crystal; symmetry; system; theory; remark; result; experiment
Ag2TeO5; Cc; -; DFT-r2SCAN; -; computed band gap 0.6 eV; -
LaGaTe₂; P2₁/m; -; r2SCAN+rVV10; -; "maximum phonon frequency 197 cm-1; highest LO phonon frequency at Γ 194 cm-1; average phonon frequency ⟨ω⟩ 100 cm-1; Debye temperature Θ_D based on the mean phonon frequency ⟨ω⟩ 191 K; largest phonon band gap 23 cm-1; zero-point vibrational energy 18.5 meV per atom"; -
Ca₃Si₉B₃₆C; R3m; -; r2SCAN with spin–orbit coupling; -; intrinsic thermopower at 900 K -380 μV/K; -
Cu₄TiTe₄; I-42m; -; DFT-r2SCAN; -; "Kurtz–Perry effective second-harmonic generation coefficient d_KP 125 pm/V; largest nonlinear optical coefficient d with fundamental and second harmonic polarised in the same direction 170 pm/V; Miller's delta 0.098 pm/V"; -
Ca₂NiF₆; P4₂/mnm; -; r2SCAN+U; has imaginary modes; "largest imaginary phonon frequency -16 cm-1; maximum phonon frequency 516 cm-1; highest LO phonon frequency at Γ 516 cm-1"; -
CuGaS2; Pmn21; at 300 K; DFT-r2SCAN; -; "intragranular κ_lat along the a axis (grain size 100 nm) 3.2 W/m-K; lattice thermal conductivity κ_L of an individual 100 nm crystallite along the b axis 2.4 W/m-K; lattice thermal conductivity κ_L of an individual 100 nm crystallite along the c axis 2.3 W/m-K"; -
Cs₂TlFeF₆; Fm-3m; -; r2SCAN+U; -; formation enthalpy -2.7 eV/atom; -
RuAl₆; Cmcm; -; DFT-r2SCAN; -; "maximum phonon frequency 459 cm-1; average phonon frequency ⟨ω⟩ 242 cm-1; Debye temperature Θ_D based on the mean phonon frequency ⟨ω⟩ 464 K; largest phonon band gap 0 cm-1; zero-point vibrational energy 45.0 meV per atom; specific heat at constant volume at 298 K 0.586 J/g·K"; Debye temperature = 458 K (polycrystal, calorimetric, T³ term of the heat capacity below 3 K)
Sm₄Si₂O₇S₃; I4₁/amd; -; DFT-r2SCAN; -; "average vibrational frequency of the samarium atoms 126 cm-1; average vibrational frequency of the silicon atoms 586 cm-1; average vibrational frequency of the oxygen atoms 492 cm-1; average vibrational frequency of the sulfur atoms 223 cm-1"; -
La₃WO₇; P2₁/m; -; r2SCAN+U; without LO-TO splitting; top zone-centre optical mode 806 cm-1; -
VN; I4₁md; -; DFT-r2SCAN; -; "one-dimensional r.m.s. amplitude of vibration of vanadium atoms at 298 K 0.041 Å; one-dimensional r.m.s. amplitude of vibration of nitrogen atoms at 298 K 0.053 Å"; -
Ti4GeN3; P63/mmc; -; DFT-r2SCAN; -; "vibrational Helmholtz free energy at 50 K 65 meV per atom; vibrational Helmholtz free energy at 100 K 64 meV per atom; vibrational Helmholtz free energy at 200 K 57 meV per atom; vibrational Helmholtz free energy at 298 K 42 meV per atom; vibrational Helmholtz free energy at 600 K -41 meV per atom; vibrational Helmholtz free energy at 1000 K -206 meV per atom"; -
Ca7CuPt2O12; C2; -; DFT-r2SCAN; -; "rms displacement of Ca along the a axis at 298 K 0.082 Å; r.m.s. amplitude of vibration of calcium parallel to the b axis at 298 K 0.083 Å; root-mean-square displacement of calcium along the c axis at 298 K 0.080 Å; rms displacement of Cu along the a axis at 298 K 0.075 Å; r.m.s. amplitude of vibration of copper parallel to the b axis at 298 K 0.097 Å; root-mean-square displacement of copper along the c axis at 298 K 0.071 Å"; -
ThCl₄; I4₁/amd; -; r2SCAN+rVV10 and r2SCAN; -; "vibrational frequency with the highest IR intensity 224 cm-1; integrated IR intensity (strongest peak) 580 km/mol; total infrared intensity 1165 km/mol; highest polar LO phonon frequency 298 cm-1"; -
MgNiO2; I41/amd; at 600 K; r2SCAN+U; -; "lattice thermal conductivity κ_L in the a direction 16 W/m-K; phonon thermal conductivity along b 16 W/m-K; lattice thermal conductivity along [001] 16 W/m-K"; -
Gd₃InO₆; R-3; -; DFT-PBEsol; without LO-TO splitting; top zone-centre optical mode 579 cm-1; -